{"formula": "Ni3CoMo2Si6", "sg": "Pm", "xc": "MACE-MPA-0 (machine-learned potential)", "volume [Å³ per atom]": 13.6}
{"formula": "SnFeRuZr", "sg": "P-43m", "xc": "DFT-PBEsol", "volume [Å³ per atom]": 15.5}
{"formula": "Sr2SCl2", "sg": "C2/m", "xc": "PET-OMat-S+D3(BJ) (machine-learned potential)", "volume [Å³ per atom]": 29.3}
{"formula": "ZrSrO3", "sg": "C2/c", "xc": "rigid-ion Morse (force field)", "volume [Å³ per atom]": 16.2, "experimental value": "ZrSrO3 (Pnma): volume = 13.79 Å³/atom (diffraction)"}
{"formula": "PbO2", "sg": "Pnma", "xc": "WC", "volume [Å³ per atom]": 13.8, "experimental value": "PbO2 (P42/mnm): volume = 13.87 Å³/atom (diffraction)"}
{"formula": "GaCoZr", "sg": "P-62m", "xc": "DFT-PBEsol", "volume [Å³ per atom]": 15.1}
{"formula": "Zn3ZrSc", "sg": "Cmcm", "xc": "DFT-r2SCAN", "volume [Å³ per atom]": 17.8}
{"formula": "NiMoNb3Ti", "sg": "I4/mmm", "xc": "DFT-r2SCAN", "volume [Å³ per atom]": 16.1}
{"formula": "IrCa2Sr", "sg": "Cmcm", "xc": "PET-MAD-S 1.6 (machine-learned potential)", "volume [Å³ per atom]": 31.0}
{"formula": "InNb5", "sg": "P4/mmm", "xc": "r2SCAN+SOC", "volume [Å³ per atom]": 18.6}
{"formula": "TiCu2Al", "sg": "Fm-3m", "xc": "DFT-PBEsol", "volume [Å³ per atom]": 13.2, "experimental value": "volume = 13.66 Å³/atom (diffraction)"}
{"formula": "Pd3Sr2", "sg": "Cmce", "xc": "DFT-r2SCAN", "volume [Å³ per atom]": 23.4}
{"formula": "CaBa3Te2Se2", "sg": "Cmmm", "xc": "DFT-HSE06", "volume [Å³ per atom]": 37.7}
{"formula": "AgHg2GaSe4", "sg": "I-42m", "xc": "DFT-HSE06", "volume [Å³ per atom]": 27.3}
{"formula": "Ag3PS3", "sg": "R3c", "xc": "MACE-MPA-0 (machine-learned potential)", "remark": "doubtful: it relaxed to a cell whose proportions differ from the given one's by over 8%", "volume [Å³ per atom]": 21.9}
{"formula": "Mo2Pt4Ni3", "sg": "C2/m", "xc": "MACE-MPA-0 (machine-learned potential)", "volume [Å³ per atom]": 14.0}
{"formula": "Pt8Rh", "sg": "I4/mmm", "xc": "PET-OMat-S (machine-learned potential)", "volume [Å³ per atom]": 15.5}
{"formula": "CsKH2Br4", "sg": "I422", "xc": "HSE12s", "volume [Å³ per atom]": 32.6}
{"formula": "Cu3Co2Ti3", "sg": "P-62m", "xc": "DFT-r2SCAN", "volume [Å³ per atom]": 13.2}
{"formula": "Hf5CN4", "sg": "C2/m", "xc": "DFT-r2SCAN", "volume [Å³ per atom]": 11.8}
{"formula": "WMo", "sg": "Cmme", "xc": "MACE-MPA-0 (machine-learned potential)", "volume [Å³ per atom]": 15.9}
{"formula": "MgTaGe", "sg": "P4/nmm", "xc": "r2SCAN+SOC", "volume [Å³ per atom]": 18.6}
{"formula": "LaAs2", "sg": "P21/c", "xc": "DFT (LDA)", "volume [Å³ per atom]": 23.9, "experimental value": "LaAs2 (Cc): volume = 24.90 Å³/atom (295 K, diffraction)"}
{"formula": "Ni7Co2Fe3", "sg": "C2", "xc": "MEAM (force field)", "volume [Å³ per atom]": 11.2}
{"formula": "Ba2N", "sg": "R-3m", "xc": "DFT-PBEsol", "volume [Å³ per atom]": 33.6, "experimental value": "volume = 35.03 Å³/atom (293 K, diffraction)"}
{"formula": "CuScBaTe3", "sg": "Cmcm", "xc": "DFT-PBEsol", "volume [Å³ per atom]": 28.1}
{"formula": "Ga3InK4S8", "sg": "P1", "xc": "DFT-r2SCAN", "volume [Å³ per atom]": 26.4}
{"formula": "NiIrTi6", "sg": "Pm-3", "xc": "MACE-MPA-0 (machine-learned potential)", "volume [Å³ per atom]": 15.2}
{"formula": "Mg2CdHgTe4", "sg": "P3m1", "xc": "DFT-r2SCAN", "volume [Å³ per atom]": 34.6}
{"formula": "Pb3Mg2Se3S2", "sg": "Imm2", "xc": "DFT-r2SCAN", "volume [Å³ per atom]": 25.0}
{"formula": "In4Cr2Se7S", "sg": "Cm", "xc": "DFT-r2SCAN", "volume [Å³ per atom]": 24.9}
{"formula": "Hf5NbRu6", "sg": "Immm", "xc": "DFT-PBEsol", "volume [Å³ per atom]": 16.3}